Simulation summary

When rhombohedral ordered CaSe0.5Te0.5 (space group R3m, no. 160) is calculated with SCAN, the V/N is 39 Å³/atom. We ran PBE on rhombohedral C1 N8 Si5 (space group R-3m, no. 166) (remark: doubtful) and found that its formation enthalpy is -0.3 eV per atom. We ran PET-OMat-S+D3(BJ) (machine-learned potential) on trigonal Al1 In2 N3 (space group P-3m1, no. 164) (on the lattice of AlSc2N3) (remark: without LO-TO splitting) and found that its highest phonon wavenumber at q = 0 (without LO–TO splitting) is 682 1/cm. We ran PBEsol on tetragonal Fe2 O6 Pb1 Zr1 (space group P4/mmm, no. 123) (at 6 GPa) and found that its unit-cell parameter a is 3.669 Å, its length of lattice vector c is 7.464 Å, its ρ is 8.363 g/cm^3, its average nearest-neighbor distance ⟨dNN⟩ is 1.989 Å and its mean bond length between the Zr site and its 12 nearest neighbours is 2.458 Å. When Ge7Si5 (space group C2) is calculated with r2SCAN, the lowest ω_opt(Γ) (< 0 if imaginary) is 91.71 1/cm. When tetragonal Lu1 Pt2 Si2 (space group I4/mmm, no. 139) is calculated with r2SCAN, the theoretical VBM–CBM gap is 0.0 eV. When tetragonal As1 In3 P2 (space group I-4m2, no. 119) is calculated with MACE-MPA-0 (machine-learned potential), the bulk modulus K is 64 GPa. We ran PET-OMat-S (machine-learned potential) on tetragonal Ag1 Cr1 O4 Sr2 (space group P4/mmm, no. 123) (remark: not the ground state) and found that its bulk modulus K is 97 GPa. When TiTaGe2Si2 (space group F222) (-0.75% uniaxial strain along [100]) is calculated with PET-OMat-S (machine-learned potential), the strain energy is 0.657 meV per atom and the uniaxial stress (+ tensile, − compressive) is -1.877 GPa. We ran GW (G0W0@PBE) on In2Ga2SSe3 (space group P3m1) (at 1 GPa) and found that its theoretical direct band gap is 1.370 eV. When trigonal O4 Si1 Ti1 (space group P321, no. 150) is calculated with LDA, the theoretical VBM–CBM gap is 3.6 eV. When tetragonal ordered Si1.5Ge0.5C (space group I-4m2, no. 119) (-4.5% biaxial strain in the (001) plane, other dimensions held) is calculated with PET-OMAD-S (machine-learned potential), the strain energy is 57.56 meV per atom and the mean in-plane stress (negative in compression) is -16.90 GPa. We ran SCAN on Mg2GeSiO6 (space group R3) (remark: doubtful: it includes the strain energy of another functional's geometry) and found that its formation enthalpy is -2.7 eV per atom. We ran PBE+D3(BJ) on wurtzite InSb (space group P63mc, no. 186) and found that its V/N is 35 Å³/atom. Experiment gives InSb (F-43m) a volume of 34.12 Å³/atom (diffraction). We ran MACE-MPA-0 (machine-learned potential) on TaNbMn2Ru4 (space group R-3m) and found that its bulk modulus K is 238 GPa. When hexagonal Cr1 In2 O6 Ti1 (space group P-6m2, no. 187) is calculated with LDA, the ρ is 6.193 g/cm^3, the average nearest-neighbor distance ⟨dNN⟩ is 1.977 Å, the unit-cell parameter a is 3.310 Å, the length of lattice vector c is 12.02 Å and the mean bond length between the Cr site and its 5 nearest neighbours is 1.927 Å. When a two-dimensional (2D) nanosheet of P (-0.8% uniaxial strain along a shortest lattice vector) is calculated with r2SCAN, the theoretical VBM–CBM gap is 0.9 eV. We ran PW91 on trigonal C3 Nb1 Ta2 (space group P-3m1, no. 164) (at 3 GPa) and found that its DOS at the Fermi level is 0.286 states/eV per atom. We ran PBEsol on monoclinic Co4 Ge3 Ni4 Si5 (space group Pm, no. 6) and found that its formation enthalpy is -0.5 eV per atom. When cubic Bi1 Te1 (space group F-43m, no. 216) is calculated with PET-MAD-S 1.6 (machine-learned potential) (remark: doubtful: it includes the strain energy of another functional's geometry), the E − E(P-3m1) is 545.5 meV per atom. When ScRh6C2Se2 (space group Pm) (+2% biaxial strain in the (010) plane) is calculated with PBEsol, the average DOS within approximately ±0.4 eV of the Fermi level is 0.610 states/eV per atom and the mean in-plane stress (negative in compression) is 2.988 GPa. We ran PBEsol on beta-tin Si (+1.2% uniaxial strain along [110]) and found that its lowest ω_opt(Γ) (< 0 if imaginary) is 123.5 1/cm. When YReOs2Si2 (space group Cmmm) is calculated with optB88-vdW (remark: doubtful), the average DOS within approximately ±0.2 eV of the Fermi level is 0.728 states/eV per atom. We ran vdW-DF-cx on trigonal S1 Sn1 Te1 (space group P3m1, no. 156) and found that its theoretical VBM–CBM gap is 0.0 eV. When rhombohedral Hf1 O6 Pb2 Sn1 (space group R3m, no. 160) (-4.5% uniaxial strain along [11-20]) is calculated with PBEsol, the conduction-band effective mass is 0.34 m_e. When orthorhombic Hf2 Ti7 (space group Amm2, no. 38) (+3% uniaxial strain along [100]) is calculated with PBE, the average DOS within approximately ±0.2 eV of the Fermi level is 0.996 states/eV per atom, the strain energy is 10.51 meV per atom and the uniaxial stress (+ tensile, − compressive) is 5.740 GPa. When Li2PtO2 (space group Immm) (on the lattice of Li2NiO2) is calculated with HSE06, the theoretical direct band gap is 2.856 eV. When monoclinic Co1 Ni2 Pd1 Si8 (space group Cm, no. 8) (-0.8% biaxial strain in the (010) plane) is calculated with r2SCAN, the average DOS within approximately ±0.4 eV of the Fermi level is 0.179 states/eV per atom, the strain energy is 1.690 meV per atom and the mean in-plane stress (negative in compression) is -2.444 GPa. When monoclinic Sn1 Te4 Ti1 (space group P2/m, no. 10) (-2% uniaxial strain along [010]) is calculated with vdW-DF-cx, the average DOS within approximately ±0.2 eV of the Fermi level is 0.552 states/eV per atom. We ran LDA on trigonal C1 N2 Ti3 (space group P-3m1, no. 164) and found that its lowest ω_opt(Γ) (< 0 if imaginary) is 192.6 1/cm. When trigonal Mo1 Nb1 S3 Se1 (space group P3m1, no. 156) (+3.6% biaxial strain in the (0001) plane) is calculated with GFN1-xTB (tight binding), the V/N is 19 Å³/atom. When orthorhombic Al1 B3 N4 (space group Imm2, no. 44) is calculated with rev-vdW-DF2 (remark: doubtful), the mh* (harmonic average over directions) is 1.123 m_e.